{"compound": "alpha-titanium aluminum carbide 312", "method": "r2SCAN meta-GGA", "ΔHf [eV/atom]": -0.88}
{"compound": "CeCu₂K₂S₄", "space_group": "C2/m", "method": "r2SCAN meta-GGA", "ΔHf [eV/atom]": -1.38}
{"compound": "CaMn₄O₈", "space_group": "P-1", "method": "r2SCAN+U", "ΔHf [eV/atom]": -2.16}
{"compound": "RbIn5S8", "space_group": "C2/m", "method": "r2SCAN+rVV10", "ΔHf [eV/atom]": -0.91}
{"compound": "ordered In₀.₅Ga₀.₅As₀.₅P₀.₅", "space_group": "R3m", "method": "HSE06 hybrid DFT", "ΔHf [eV/atom]": -0.39}
{"compound": "O₅Ti₂Tl₂", "space_group": "C2/m", "method": "HSE06 hybrid DFT", "ΔHf [eV/atom]": -2.33}
{"compound": "BaSb₂Zn₂", "space_group": "Pnma", "method": "DFT (PBEsol)", "ΔHf [eV/atom]": -0.54}
{"compound": "Al₂Pt₇Y", "space_group": "I4/mmm", "method": "r2SCAN+rVV10", "ΔHf [eV/atom]": -0.89}
{"compound": "rubidium metaphosphate", "space_group": "Pna2₁", "method": "HSE06+D3", "ΔHf [eV/atom]": -2.41, "experiment": "RbPO3 (P21/c): formation enthalpy = -1237 kJ/mol (298.15 K, National Bureau of Standards evaluation of decomposition pressures)"}
{"compound": "V5C2", "space_group": "P-1", "method": "r2SCAN meta-GGA", "ΔHf [eV/atom]": -0.44}
{"compound": "Ge₂Te₃", "space_group": "P-31m", "method": "vdW-DF3-opt2", "ΔHf [eV/atom]": -0.03}
{"compound": "AsCZr₂", "space_group": "P6₃/mmc", "method": "r2SCAN+rVV10", "ΔHf [eV/atom]": -1.17}